DFT results

DFT (r2SCAN) gives Ag2Ni3Rh [Amm2, orthorhombic] a magnetization M of 0.47 μB per atom.

HSE12s predicts that SrCo3 [R-3m] has a magnetization M of 1.45 μB per atom.

MS0 predicts that NiCo2Ir12 [I4/m, tetragonal] has a magnetization M of 0.37 μB per atom.

DFT (PBEsol) gives CuPtCo5 [I4mm, tetragonal] (cell parameters taken from Co5NiCu) a magnetization M of 1.15 μB per atom.

DFT (r2SCAN) predicts that Ni8In [I4/mmm] (spins alternating (001) planes) has a magnetization M of 0.00 μB per atom.

MS2 gives HfTa2VO8 [C222] (at 3 GPa) a magnetization M of 0.22 μB per atom.

DFT (r2SCAN) gives CoBaC2O6 [R-3m, rhombohedral] (AFM, alternating (10-11) planes) a magnetization M of 0.00 μB per atom.

r2SCAN0 gives CoCuP2O7 [C2, monoclinic] (at 16 gigapascals) (remark: doubtful) a magnetization M of 0.36 μB per atom.

DFT (r2SCAN) gives Ni2Cu3Pd2 [R3m, rhombohedral] a magnetization M of 0.21 μB per atom.

When unstrained Fe3Si (Fm-3m) is measured, the saturation moment per atom is 1.2 μB (saturation magnetization). DFT (r2SCAN) predicts that Fe3Si [Fm-3m, cubic] (uniaxial strain ε = -4.5% along [111]) has a magnetization M of 1.59 μB per atom.

DFT (PBEsol) predicts that Mn3FePdNi3 [P4mm] has a magnetization M of 2.03 μB per atom.

DFT (r2SCAN) predicts that NiYb2BaO5 [Immm, orthorhombic] (uniaxial strain ε = +1.5% along [001]) (remark: 4f moments left out) has a magnetization M of 0.22 μB per atom.